crystal; symmetry; system; lab value; functional; result
Y2SiTe; I41/amd, No. 141; -; -; r2SCAN; formation energy -1.27 eV atom⁻¹
SnAuAs; P3m1, No. 156; -; -; TM; "density of states N(E) averaged over approximately EF ± 0.2 eV 0.447 states/eV per atom; mean Fermi speed 9.531 10⁵ m/s"
Mo (molybdenum); -; +3% uniaxial deformation along [001]; "unstrained Mo (Im-3m): resistivity 5.2 μΩ cm (293 K); unstrained Mo (bcc, Im-3m): electron–phonon coupling constant 0.41 (by McMillan's formula, from McMillan equation with mu* = 0.13)"; r2SCAN; "phonon-limited basal-plane resistivity at room temperature 5.934 micro-ohm cm; ρph(300 K) along c 6.047 micro-ohm cm; electron-phonon coupling parameter 0.444; electronic MFP λe (T = 300 K) 12.25 nm"
InGaSbP; P4/nmm; -; -; GAM; formation energy 0.30 eV atom⁻¹
AgScBaS2Se; Cmcm, No. 63; -; -; RS-DDH; calculated band-gap energy 2.06 eV
3R-MoSSe; -; at p = 4 GPa; MoSSe (P3m1): band gap 1.96 eV (film, 1 layer, 13 K, scanning tunnelling spectroscopy); DD-RSH-CAM; calculated band-gap energy 1.03 eV
AuPd3; Pmm2, No. 25; -; -; PBEsol; room-temperature resistivity 18.3 micro-ohm cm
LaMgNO; P4/mmm, No. 123; -; -; MACE-MPA-0 (machine-learned potential); "elastic stiffness c44 57.32 GPa; Voigt-Reuss-Hill Poisson ratio ν_VRH 0.255; polycrystalline longitudinal sound velocity 5.776 km/s; S-wave velocity of the polycrystalline material 3.314 km/s; Debye characteristic temperature from elastic data 444.1 K"